Computed values

BiGa$_{2}$Nb$_{4}$Rh$_{4}$Sb (space group I$\bar{4}$) was studied in PET-MAD-S 1.6 (machine-learned potential), where its minimum optical phonon frequency ω$_{min}$ at the Γ point (imaginary modes negative) equals 94.49 1/cm.

CuPt-ordered InAlP2 (space group R3m) (-3% biaxial strain in the (0001) plane, other dimensions held) was studied in SCAN+rVV10, where its computed band gap E$_{g}$ equals 1.30 eV. Experiment gives In0.5Al0.5P (zincblende random alloy, F-43m) a smallest direct gap of 2.6 eV (film, low-temperature optical absorption).